DFT results

Task: estimate the AM05 result for CuAu-I Ga0.5Al0.5As (+1.6% strain along the [001] axis, no transverse cell relaxation).
Answer: hole mass (harmonic mean over directions) 0.142 m_e, energy relative to the unstrained cell 1.805 meV/atom and uniaxial stress, positive in tension 1.685 GPa

Task: estimate the DFT (PBEsol) result for Ca3BN3 (P4/mmm) (under biaxial strain of -1.2% in the (001) plane).
Answer: volume 14.0 Å³ per atom
In the lab, unstrained Ca3BN3 (P4/mmm) shows a volume of 14.78 Å³/atom (diffraction).

Q: What does DFT (PBEsol) give for ordered Sn0.25Si0.75 (P3m1) (under biaxial strain of +1% in the (0001) plane)?
A: The bulk modulus is 68 GPa.

Task: estimate the DFT (PBEsol) result for SiO2 (Cc) (at 3 GPa).
Answer: lowest optical phonon at the zone centre (negative if imaginary) 49.69 cm⁻¹